Simulation summary

Compound; Space group; Case; Method; Remark; Result; expt.
BiAs; R3m; -; r2SCAN+rVV10; -; net magnetization 0.00 μB/atom; -
Lu2ZrO5; C2/c; temperature: 300; Boltzmann equation in the hybrid HSE06; -; "average κL at 300 K (HSE06, BTE) 5.77 W m⁻¹ K⁻¹; HSE06 lattice thermal conductivity along the least conductive direction at 300 K 5.54 W m⁻¹ K⁻¹; ratio of maximum to minimum directional lattice thermal conductivity at 300 K from the Boltzmann transport equation with HSE06 1.12; average phonon linewidth as a percentage of frequency at 300 K from a BTE calculation at the HSE06 level 2.10 %; relative coherence contribution to the lattice thermal conductivity at 300 K (BTE, HSE06) 6.00 %"; -
Y4Ga2O; I4/mmm; -; r2SCAN, harmonic; -; "r2SCAN wavenumber of the lowest Γ-point optical phonon (negative when imaginary) 78 cm-1; r2SCAN maximum zone-center phonon frequency without the nonanalytic correction 468 cm-1; ω_min at cell-doubling q-points (r2SCAN, negative if imaginary) -22 cm-1; r2SCAN imaginary soft-mode frequency (most negative value, 0 if none) -22 cm-1; highest phonon frequency calculated with r2SCAN 509 cm-1"; -
Cu3MgFe2O8; C2/m; -; r2SCAN+U; -; K0 71 GPa; -
RbNaO; P4/nmm; -; r2SCAN; -; enthalpy of formation -1.19 eV/atom; -
Fe2P2O7; P-1; -; r2SCAN+U, with HSE06's ε∞; -; static εr 9.7; -
Hf4BN2; Cmcm; -; r2SCAN; -; lowest principal value of ρe-ph at 300 K from the r2SCAN functional 38.65 μΩ·cm; -
YPt2Si2; I4/mmm; -; r2SCAN+rVV10; -; "current spin polarization (I_maj − I_min)/(I_maj + I_min) 0.00 %; Fermi velocity (RMS average) 5.78 10⁵ m/s; minimum directional plasma frequency 4.77 eV; ρ0λ 11.1 10⁻¹⁶ Ω m²; product of bulk resistivity and mean free path along the most favourable axis 8.9 10⁻¹⁶ Ω m²; ρ × λ (worst-case axis) 12.6 10⁻¹⁶ Ω m²"; -
Ho4PdZn3; P4/mmm; -; r2SCAN; 4f moments left out; net magnetization 0.00 μB/atom; -
Cd3In2Se6; R3; (11-23) surface; r2SCAN+rVV10; -; surface energy σ 0.52 J/m²; -
Nb3P(110) surface; I-4; -; r2SCAN; -; surface energy σ 2.07 J/m²; -
B2 InTe; -; -; r2SCAN; -; calculated band gap 0.00 eV; InTe (I4/mcm): band gap 0.22 eV (polycrystal, optical absorption)
Th3Co2Sn7; Cmmm; -; Meep, on r2SCAN; -; "polarization extinction ratio (PER) of the wire grid at 193 nm 17.7 dB; wire-grid polarizer transmittance at 193 nm 34 %"; -
NaHgF3; R3c; -; rev-vdW-DF2; -; enthalpy of formation -2.01 eV/atom; -
ordered Mg0.8Cd0.2Se; R3m; -; r2SCAN+rVV10; -; "shear modulus G 16 GPa; Young's modulus E 45 GPa"; -
Co2MnAl; Fm-3m; -; r2SCAN; -; "median-to-maximum ratio of the plasma frequencies along the three principal axes 1; solar-weighted absorptance of a planar surface 49 %; light transmittance τv of a layer of thickness 200 nm under daylight illumination 0.00 %; plasmonic FOM (−Re ε/Im ε) at 555 nm 0.00; 555 nm reflectivity 46 %; absolute reflectance anisotropy between polarizations at 555 nm 0 points"; -
Cu3VS4; P-43m; (100) surface; r2SCAN; -; ionization potential (IP) 4.55 eV; -
Ag2CdSnSe3S; Pc; temperature: 300; HSE06; -; "largest principal value of the lattice thermal conductivity tensor at 300 K (HSE06, phonon BTE) 0.91 W m⁻¹ K⁻¹; average lattice thermal conductivity without isotope scattering at 300 K from the Boltzmann transport equation using HSE06 0.86 W m⁻¹ K⁻¹; 4ph share of the total scattering rate of heat-carrying phonons at 300 K (HSE06 phonon BTE) 26.0 %; thermal-conductivity-weighted median phonon mean free path at 300 K from HSE06 BTE calculations 55.3 nm; HSE06 lattice thermal conductivity in the a direction at 300 K from the phonon BTE 0.81 W m⁻¹ K⁻¹; κL along b at 300 K (BTE, HSE06) 0.86 W m⁻¹ K⁻¹"; -
γ-In2Se3; P61; -; r2SCAN; -; κL along the highest-κ direction at 300 K (r2SCAN, BTE) 1.28 W m⁻¹ K⁻¹; -
GeSi7O16; Immm; -; r2SCAN; -; κL along the highest-κ direction at 300 K (r2SCAN, BTE) 49.92 W m⁻¹ K⁻¹; -
Ti4VBi2; I4/mcm; -; r2SCAN; -; calculated band gap 0.00 eV; -
Cs2HgGeTe4; I-42m; -; HSE06; -; "calculated minimum direct band gap 1.60 eV; calculated fundamental gap including spin–orbit effects 0.91 eV"; -
MgCd2Te3; Imm2; temperature: 300, grain: 20, mass of: Mg, mass: 112.4; Boltzmann equation in the hybrid HSE06, with Mg's mass set to 112.4; -; average lattice thermal conductivity at 300 K for a grain size of 20 nm (BTE, HSE06, atomic mass of one element changed) 1.49 W m⁻¹ K⁻¹; -
Mn3Co4Si; R-3m; -; r2SCAN; -; "crystal density 7.96 g/cm^3; energy above the convex hull of competing phases 36 meV per atom; E_coh per atom 4.46 eV/atom; density of states at the Fermi level 0.54 per eV per atom"; -